DFT results

We ran r2SCAN on MgCdSSe [P3m1] (-1.6% biaxial strain in the (10-10) plane) and found that its energy relative to the unstrained structure is 3.086 meV atom⁻¹ and its half-trace of the in-plane stress tensor (compression negative) is -1.213 GPa.
We ran r2SCAN+D3(BJ) on Cu2 Ga1 In1 O4 [No. 164] and found that its calculated minimum direct band gap is 1.544 eV.
We ran HSEsol on a 2D slab of Mo1 S4 W1 and found that its conduction band minimum below the vacuum level is 4.09 eV.
We ran revTPSS on L12 PtCu<sub>3</sub> and found that its average volume per atom is 12.3 Å^3/atom.
When Cu2 F1 N1 [No. 115] is calculated with vdW-DF-cx, the E<sub>form</sub> is -0.27 eV per atom.
When Cd1 S2 Zn1 [No. 115] (+1.5% biaxial strain in the (001) plane) is calculated with PBEsol, the length of lattice vector a is 3.993 Å, the lattice parameter c is 5.543 Å, the volumetric mass density is 4.546 g/cc, the mean distance to the closest neighbouring atom is 2.392 Å, the shortest bond length from Cd to its first coordination sphere is 2.516 Å and the longest Cd–neighbour distance in the first coordination sphere is 2.516 Å.
As measured, Sn (Fd-3m) has a = 6.489 Å (α) and a density of 5.765 g/cm³ (gray tin). We ran PBE on α-Sn and found that its length of lattice vector a is 6.636 Å, its volumetric mass density is 5.397 g/cc and its mean distance to the closest neighbouring atom is 2.873 Å.
When Ge5Sn3 [P3m1] is calculated with PBE0 (remark: doubtful: the step to a band edge, which was taken from another method's bands, may not hold here), the calculated minimum direct band gap is 0.289 eV.
As measured, Al3 C5 Zr3 (P63/mmc) has a = 3.347, c = 27.642 Å (powder, X-ray diffraction) and a density of 5.02 g/cm³ (ceramic). We ran PBEsol on Al3 C5 Zr3 [No. 194] and found that its length of lattice vector a is 3.334 Å, its lattice parameter c is 27.46 Å, its volumetric mass density is 5.211 g/cc, its mean distance to the closest neighbouring atom is 2.137 Å, its shortest bond length from Zr to its first coordination sphere is 2.294 Å and its longest Zr–neighbour distance in the first coordination sphere is 2.467 Å.
When O2 Si1 [No. 180] (+4.5% uniaxial strain along [1-100], other dimensions held) is calculated with PBEsol, the energy relative to the unstrained structure is 16.44 meV atom⁻¹ and the longitudinal stress in uniaxial tension (+) or compression (−) is 8.648 GPa.
We ran LDA on beta-Nb<sub>2</sub>N [No. 162] (remark: doubtful: the k-mesh, or the interpolation on it, may be too coarse) and found that its electronic DOS in a window of about ±0.2 eV centered on the Fermi energy is 0.386 states/eV per atom.
When Au3 Cu2 Pd2 Si3 [No. 10] (+0.8% uniaxial strain along [010]) is calculated with PBE (remark: doubtful: the k-mesh, or the interpolation on it, may be too coarse), the electronic DOS in a window of about ±0.2 eV centered on the Fermi energy is 0.312 states/eV per atom.
We ran MACE-MPA-0+D3(BJ) (machine-learned potential) on O9 Sr3 Ti2 Zr1 [No. 164] and found that its E<sub>form</sub> is -3.40 eV per atom.
When O3 Sc1 Y1 (phase not stated) is measured, the band gap is 5.8 eV (film, co-sputtered on Ge). We ran WC on O3 Sc1 Y1 [No. 161] and found that its calculated band-gap energy is 4.52 eV.
When MnCoPt4Al2 [R-3m] is calculated with PBEsol, the magnetization M is 0.73 μ_B/atom.
When Mg1 Pb4 S3 Se2 [No. 8] is calculated with HSE06@PBE, the calculated minimum direct band gap is 1.490 eV.
When Al4 As1 P2 Sb1 [No. 8] is calculated with mBJ (remark: doubtful), the electron effective mass is 0.37 m_e.
We ran PBE on Hg3 S2 Se1 [No. 156] (remark: doubtful) and found that its VRH shear modulus G is 14.00 GPa, its isotropic Young's modulus in the Voigt–Reuss–Hill (VRH) scheme is 38.21 GPa, its C<sub>11</sub> is 66.26 GPa, its C<sub>12</sub> is 42.53 GPa, its C<sub>13</sub> is 31.96 GPa and its C<sub>33</sub> is 78.69 GPa.
When B8 Cu1 Mn1 [No. 12] (at 6 GPa) is calculated with PBE, the electronic DOS in a window of about ±0.2 eV centered on the Fermi energy is 0.287 states/eV per atom, the degree of spin polarisation around E<sub>F</sub> is 3.87 % and the highest spin magnetic moment among all atomic sites is 0.510 μB.
We ran optB88-vdW on Fe1 Mn1 Pd3 Pt3 [No. 38] and found that its magnetization M is 1.07 μ_B/atom.
When Pt2 S2 Se1 Te1 [No. 156] is calculated with LDA (remark: doubtful), the electronic DOS in a window of about ±0.4 eV centered on the Fermi energy is 0.621 states/eV per atom.
We ran PBE on Al1 Lu2 O6 Sc1 [No. 123] and found that its electron effective mass is 0.47 m_e.
Experiment gives HgTe (F-43m) at ambient pressure a volume of 34.01 Å³/atom (diffraction). When rock-salt HgTe [No. 225] (at 0.5 GPa) is calculated with PET-MAD-S 1.6 (machine-learned potential), the average volume per atom is 28.1 Å^3/atom.
In the lab, InAs (P63mc) shows a = 4.274 Å (wurtzite). When wurtzite InAs [P63mc] is calculated with r2SCAN, the mean distance to the closest neighbouring atom is 2.643 Å, the length of lattice vector a is 4.310 Å, the lattice parameter c is 7.085 Å and the average nearest-neighbor distance at the 4-coordinate In site is 2.645 Å.